Calculated properties

Q: What does vdW-DF3-opt2 give for cubic V12PbAs3 in No. 202?
A: The volume is 13.6 A^3/atom.

Task: estimate the optB88-vdW result for L12 Pt3Al (+1% biaxial strain in the (111) plane).
Answer: volume 15.3 A^3/atom

Task: estimate the MACE-MPA-0 (machine-learned potential) result for tetragonal La3AuN3 in No. 123.
Answer: volume 18.6 A^3/atom

Task: estimate the rVV10 result for triclinic C8H12P4 in No. 2 (at 1.5 GPa).
Answer: volume 10.9 A^3/atom

Task: estimate the DFT-PBEsol result for monoclinic Ag2HgSiSe2Te2 in No. 6 (-2.4% uniaxial strain along [001]).
Answer: volume 27.4 A^3/atom

Task: estimate the DFT (LDA) result for cubic Rb2TaBr6 in No. 225.
Answer: volume 29.2 A^3/atom

Q: What does rev-vdW-DF2 give for InAsS in C2/m?
A: The volume is 26.4 A^3/atom.

Q: What does hybrid DFT (HSE06) give for monoclinic zinc antimonate in No. 12 (at 15 GPa)?
A: The volume is 11.0 A^3/atom.
In the lab, ZnSb2O6 (P42/mnm) at ambient pressure shows a volume of 11.19 Å³/atom (diffraction).

Q: What does DFT (r2SCAN) give for triclinic Nb3Te5 in No. 1?
A: The volume is 25.9 A^3/atom.

Q: What does DFT-PBEsol give for TiCo2PtSi5 in P3m1?
A: The volume is 14.1 A^3/atom.

Q: What does vdW-DF3-opt1 give for rhombohedral Y3As2 in No. 166?
A: The volume is 26.9 A^3/atom.

Task: estimate the DFT (r2SCAN) result for tetragonal Tl2PBi in No. 122.
Answer: volume 33.7 A^3/atom

Task: estimate the rev-vdW-DF2 result for trigonal WV2Se4Te2 in No. 156 (spins ferromagnetic).
Answer: volume 22.5 A^3/atom

Q: What does hybrid DFT (HSE06) give for trigonal In2Al4As5Sb in No. 156 (+1% biaxial strain in the (0001) plane)?
A: The volume is 26.1 A^3/atom.

Q: What does DFT-PBEsol give for trigonal Nb2Au4Cd3 in No. 164?
A: The volume is 18.0 A^3/atom.

Task: estimate the DFT-PBEsol result for rhombohedral ordered PbS0.25Te0.75 in No. 166.
Answer: volume 31.3 A^3/atom

Task: estimate the DFT-PBEsol result for Sc5IrGa2 in I4/mmm.
Answer: volume 18.5 A^3/atom

Task: estimate the r2SCAN+rVV10 result for tetragonal WPtNi2Ge2 in No. 99.
Answer: volume 13.5 A^3/atom

Q: What does EAM (force field) give for orthorhombic Fe6CoPtNi4 in No. 38?
A: The volume is 11.5 A^3/atom.

Task: estimate the DFT-PBEsol result for monoclinic Na4NiPtSe4 in No. 8.
Answer: volume 21.7 A^3/atom

Task: estimate the DFT-PBEsol result for trigonal W5SiN6 in No. 156.
Answer: volume 11.1 A^3/atom

Q: What does SevenNet-l3i5 (machine-learned potential) give for tetragonal YAu2GaAl in No. 129?
A: The volume is 20.0 A^3/atom.

Task: estimate the DFT-PBEsol result for Pb2Mg2SSe3 in P3m1.
Answer: volume 30.3 A^3/atom

Q: What does vdW-DF3-opt1 give for tetragonal SrSb4O6Br2 in No. 139 (-0.75% biaxial strain in the (001) plane)?
A: The volume is 17.6 A^3/atom.